How well do first-principles methods describe C5H6N2 (P212121)?

Volume. Calculations give 8.62 Å³/atom with r²SCAN+rVV10. Experiment gives 9.18 Å³/atom (150 K, diffraction).